1. trigonal YCuTe$_{2}$ in P3m1: PBEsol with ACBN0's U's theoretical energy gap E$_{g}$ at the ACBN0 level 0.97 eV; vs experiment: YCuTe2 (low-temperature trigonal, P-3m1): band gap = 0.6 eV (ceramic)